NpP (#221) by r²SCAN -> volume 20.8 Å³/atom
Ga$_{4}$Al$_{4}$P$_{7}$As (#160), neutral antisite aluminum on the gallium sublattice (AlGa) (site 3 of 4), cell size N$_{atoms}$ = 48 by r2SCAN+rVV10 -> theoretical widest gap near the Fermi level 1.360 eV, theoretical gap between filled and empty levels 1.360 eV
MnPt$_{5}$As (#123) by BEEF-vdW -> magnetic moment 0.65 μB/atom [observed: saturation moment per atom = 0.5059 μB (tetragonal MgPt5As-type, powder, 1.8 K, field-dependent magnetisation)]
Sr$_{3}$Ca$_{2}$Al$_{5}$Sn (#187) by v2-sregTM -> density of states within about 0.4 eV of the Fermi level 0.409 states/eV per atom